Simulation summary

Compound & Symmetry & Case & Functional & Result & experimental value \\
\hline
SrCaGe2 (strontium calcium germanide) & Pmc21, No. 26 & - & r²SCAN & interband ε2 (3 eV) 10; interband ε2 (5 eV) 6.6 & - \\
C13H13N5O6 & P-1, No. 2 & - & HSE & calculated least direct gap 3.12 eV; calculated band gap with spin-orbit coupling 3.07 eV & - \\
CrCo2Ir intermetallic & Ama2, No. 40 & 193Ir Mössbauer spectrum & r²SCAN & isomer shift against Ir metal (Ir) 1.37 mm/s & - \\
Cu6Au2Ga intermetallic & C2/m, No. 12 & - & r²SCAN & resistivity times mean free path along worst axis 14.2 ×10⁻¹⁶ Ω m² & - \\
LiMnSc4S8 (lithium manganese scandium sulfide) & Cm, No. 8 & - & r²SCAN & nearest neighbours (Mn–S) 2.37 Å; nearest neighbours (Li–S) 2.39 Å; nearest neighbours (Sc–S) 2.41 Å & - \\
Pd5Ga3 intermetallic & Pbam, No. 55 & - & r²SCAN & volume 14.6 Å³ per atom & volume = 14.35 Å³/atom (diffraction) \\
Tb3Cu4Si4 (terbium copper silicide) & Immm, No. 71 & - & r²SCAN & formation energy -0.69 eV per atom & - \\
MgZr2Rh2 & P4/mbm & - & r²SCAN & unscreened plasma energy of free electrons 3.49 eV; least unscreened plasma energy over polarisations 2.83 eV; lowest plasmon 12.76 eV; sunlight absorbed by an opaque piece 44 %; daylight through a 10 nm film 23 %; width of hyperbolic range 0.00 eV & - \\
BaTb2ZnO5 (barium terbium zinc oxide) & Pnma, No. 62 & - & r²SCAN & electrons per atom (filled shells, O 2p) 5.1; band centre from the valence band top (filled shells, O 2p) -2.06 eV & - \\
BaGeO3 & P212121 & - & r²SCAN & mean electron effective mass 0.44 electron masses & - \\
C13H11N3O2Os & P-1, No. 2 & - & r²SCAN+rVV10 & electrons per atom (filled shells, Os 5d) 6.5; band centre from the valence band top (filled shells, Os 5d) -3.01 eV; electrons per atom (filled shells, C 2p) 2.6; band centre from the valence band top (filled shells, C 2p) -5.64 eV; electrons per atom (filled shells, O 2p) 4.5; band centre from the valence band top (filled shells, O 2p) -6.59 eV & - \\
ScCoSi2 (scandium cobalt silicide) & Cmcm, No. 63 & - & r²SCAN & absorption of a small sphere in water (400 to 700 nm) 11 μm²/μm³; absorption of a small sphere in water (700 to 1350 nm) 3.8 μm²/μm³ & - \\